DFT results

Formula, Space group, System, Theory, Remark, Result, lab value
Sr2ZrTiO6, I4/m, -, PET-OMat-S (machine-learned potential), -, volume 13.2 Å³/atom, -
barium sulfide (Ba2S3), I41md, "(110) surface plane, d_slab = 6.2 Å", HSE06, -, theoretical smallest direct gap 2.704 eV, -
cadmium mercury beryllium telluride (CdHgBeTe3), P3m1, -, PBE, -, lattice constant a 4.467 Å; lattice constant c 11.07 Å; density 6.117 g/cm³; mean distance to the nearest neighbour 2.663 Å; shortest distance between two atoms 2.424 Å, -
Ba2TiPbO6, P4mm, "neutral Ba vacancy, 30-atom cell", r²SCAN, doubtful, net spin moment of the cell 0.000 μB, -
Pt3Se2Te4, Cm, "Bi substituting for Te (site 1 of 4), 12.5% Bi", PBE, -, density of states within about 0.4 eV of the Fermi level 0.322 states/eV per atom, -
ordered MoSe1.75S0.25, R3m, -, rev-vdW-DF2, doubtful: it includes the strain energy of another functional's geometry, formation energy -0.72 eV/atom, -
ordered Sc0.75In0.25N, Cmmm, "Ge_N defect (next to 2 In and 4 Sc), 1 in every 16 substituted", r2SCANh, doubtful, net spin moment of the cell 0.500 μB; largest spin moment on one atom 0.097 μB, -
CeZrO2S2, R3m, "neutral Ce vacancy, 24-atom cell", PBE+D3(BJ), -, mean outward shift of the defect site's first shell of neighbours 0.136 Å; largest shift of a host atom 2.126 Å, -
CuPt-ordered InGaSb2, R3m, "(11-20) surface, 6.8 Å film", PBE, -, ionization energy 4.61 eV, -
HfSiO4, Cmmm, "(010) surface, 6.5 Å film", LDA, -, ionization energy 7.62 eV, -
Si3H, -, "2D sheet, outermost H replaced by F", PBEsol, -, electron affinity 5.74 eV, -
ordered Hf0.75Zr0.25S2, P2/m, -, GLLB-SC, -, theoretical smallest direct gap 1.872 eV, -
S, P3221, -, HSE06@PBE, -, theoretical widest gap near the Fermi level 3.646 eV; theoretical gap between filled and empty levels 3.646 eV, S (Fddd): band gap = 2.65 eV (298 K)
molybdenum monocarbide (MoC), P63/mmc, "In_Mo defect, 1 in every 18 substituted", PBEsol, -, lattice constant a 2.912 Å; lattice constant c 5.665 Å; mean distance from the doped site to its 6 nearest neighbours 2.313 Å; change in volume per atom 1.559 %, -
GaBAl2As2Sb2, Cm, "(010) surface, 10.0 Å film", PBE0@PBE, -, ionization energy 5.73 eV, -
hexagonal YH3O3, P63/m, -, SevenNet-l3i5+D3(BJ) (machine-learned potential), -, volume 8.6 Å³/atom, volume = 8.59 Å³/atom (diffraction)